DFT results

formula & space group & system & theory & remark & result & observed \\
\hline
monoclinic InGaAlAs3 & Cm & uniaxially strained by +1% along [001], zero transverse strain & HSE06@PBE & - & calculated smallest direct gap 1.195 eV & - \\
NbWS4 & - & sheet, +2% uniaxial strain in its plane, at right angles to a shortest lattice vector, other dimensions held & DFT-PBE & - & work function 5.92 eV & - \\
rhombohedral Hf2ZrN2 & R-3m & - & PET-OMAD-S (machine-learned potential) & - & bulk modulus 194 GPa & - \\
trigonal GaAlPSb & P3m1 & - & rVV10 & - & volume 25.8 Å³/atom & - \\
WGeSi & Amm2 & - & DFT-PBE & - & volume 14.6 Å³/atom & - \\
monoclinic FePtNi2 & P2/m & - & LDA (VWN) & - & density of states within about 0.2 eV of the Fermi level 1.147 states/eV per atom; mean Fermi velocity 2.667 10⁵ m/s; spin polarisation near the Fermi level -65.04 %; largest spin moment on one atom 2.810 μB & - \\
trigonal HfMoN2 & P-3m1 & +1% isotropic strain within the (0001) plane & DFT (LDA) & - & strain normal to the (0001) plane -0.521 % & - \\
hexagonal YSbTe4 & P-6m2 & at a pressure of 1.5 GPa & MACE-MPA-0 (machine-learned potential) & - & volume 31.7 Å³/atom & - \\
Mg2CdIn2SiO8 & Cm & +1.6% biaxial strain in the (001) plane & DFT-r2SCAN & - & volume 12.1 Å³/atom & - \\
tetragonal C3Si & P-4m2 & - & RPBE & - & volume 8.2 Å³/atom & - \\
monoclinic Si6Ge3CSn2 & Cm & -2.25% isotropic strain within the (001) plane & DFT-PBE & - & volume 20.9 Å³/atom & - \\
rhombohedral BiSbSe2Te & R3m & - & PBE+D3(BJ) & - & lattice constant a 4.168 Å; lattice constant c 28.80 Å; density 7.087 g/cm³; mean distance to the nearest neighbour 2.907 Å & a = 4.16, c = 29.41 Å (powder XRD of crushed crystals) \\
ZrTiO4 & I-4m2 & +2% biaxial strain in the (001) plane & WC & - & calculated band gap 2.12 eV & unstrained ZrTiO4 (alloy, Pbcn): band gap 3.65 eV (diffuse reflectance at room temperature) \\
orthorhombic H2MnFeO4 & Pmc2_1 & at a pressure of 4 GPa & SevenNet-0 (machine-learned potential) & - & volume 8.5 Å³/atom & - \\
orthorhombic W2S3Se & Pmm2 & uniaxially strained by +2% along [001], zero transverse strain & r²SCAN+rVV10 & - & calculated band gap 0.91 eV & - \\
WMoTe4 & - & nanosheet & DFT-PBE & - & electron affinity 3.72 eV & - \\
trigonal NbWAl10 & P312 & - & MACE-MPA-0 (machine-learned potential) & - & shear modulus (Hill average) 79.32 GPa; Young's modulus (Hill average) 200.8 GPa; elastic constant C11 237.7 GPa; elastic constant C12 92.21 GPa; elastic constant C13 85.54 GPa; elastic constant C33 286.4 GPa & - \\
simple cubic Ge & Pm-3m & - & PW91 & - & density of states within about 0.4 eV of the Fermi level 0.487 states/eV per atom & - \\
rhombohedral BiAlO3 & R3c & - & DFT-PBE & - & lattice constant a 5.422 Å; lattice constant c 13.46 Å; density 8.255 g/cm³; mean distance to the nearest neighbour 1.985 Å; shortest distance from O to its first shell of neighbours 1.896 Å; longest distance from O to its first shell of neighbours 1.998 Å & a = 5.375, c = 13.391 Å (powder), density 8.201 g/cm³ (perovskite, from unit-cell volume) \\
cubic PdCd3 & Pm-3m & under uniaxial strain of -1.5% in the [001] direction & PET-OMAD-S (machine-learned potential) & - & volume 18.0 Å³/atom & - \\
GeSi2O6 & C2 & - & rigid-ion Morse (force field) & - & volume 13.7 Å³/atom & - \\
trigonal TiS2 & P-3m1 & +1% isotropic strain within the (0001) plane & r²SCAN+rVV10 & - & volume 19.5 Å³/atom & unstrained TiS2 (P-3m1): volume 19.14 Å³/atom (diffraction) \\
tetragonal CsPbBr2I & P4/mmm & +1.6% isotropic strain within the (100) plane & DFT-PBEsol & - & lowest optical phonon at the zone centre (negative if imaginary) -31.90 cm⁻¹ & - \\
hexagonal Co6Ge2Si & P-6 & - & PET-OMat-S (machine-learned potential) & - & bulk modulus 181 GPa & - \\
pyrochlore La2Ti2O7 & Fd-3m & - & MS2 & - & hole mass (harmonic mean over directions) 0.677 m_e & - \\
hexagonal Fe6GaSb & P-6m2 & spin polarization neglected & DFT-PBE & - & density of states within about 0.2 eV of the Fermi level 2.612 states/eV per atom & - \\
tetragonal LaCo2GeSi & I4mm & - & MACE-MPA-0 (machine-learned potential) & - & elastic constant C44 78.37 GPa & - \\
rhombohedral SnGe3Te4 & R-3m & +2.4% isotropic strain within the (10-10) plane & DFT-PBEsol & - & energy relative to the unstrained cell 9.475 meV/atom; mean in-plane stress, positive in tension 2.301 GPa & - \\
tetragonal NiCoPtAl3 & P4mm & - & PET-OMat-S (machine-learned potential) & - & lowest optical phonon at the zone centre (negative if imaginary) 76.43 cm⁻¹ & - \\
rhombohedral Ta5Nb3C8 & R-3m & - & MACE-MPA-0 (machine-learned potential) & - & shear modulus (Hill average) 202.5 GPa; Young's modulus (Hill average) 512.7 GPa; elastic constant C11 622.6 GPa; elastic constant C12 217.7 GPa; elastic constant C13 253.1 GPa; elastic constant C33 591.2 GPa & - \\
orthorhombic Cu3Cd & Pmmm & - & RPBE & doubtful: it includes the strain energy of another functional's geometry & formation energy 0.10 eV/atom & - \\
α-CsCl & Pm-3m & +1% biaxial strain in the (111) plane & DFT-PBEsol & - & volume 33.9 Å³/atom & unstrained CsCl (Pm-3m): volume 35.04 Å³/atom (diffraction) \\